Calculated properties

Formula  Space group  System  Functional  Result  observed
cubic yttrium oxyfluoride  F-43m  -  PBE0  computed smallest direct gap 8.36 eV; density 5.30 g/cm^3; energy relative to competing phases 61 meV per atom  YOF (R-3m): band gap 7.2 eV (powder); YOF (rhombohedral, R-3m): density 5.23 g/cm³ (powder, X-ray density, X-ray diffraction)
Ni2Zn2Ge (nickel zinc germanide)  P-3m1  (11-20) face  the study of adsorption in the RPA (on RPBE's orbitals and structures)  ΔE_RPA(top − best non-top site) for CO 0.00 eV  -
HgBe4Te5  C2  -  DFT (r2SCAN)  K0 55 GPa  -
Cs2SrI4 (cesium strontium iodide)  Pbam  -  DFT (r2SCAN)  formation enthalpy -1.87 eV per atom  -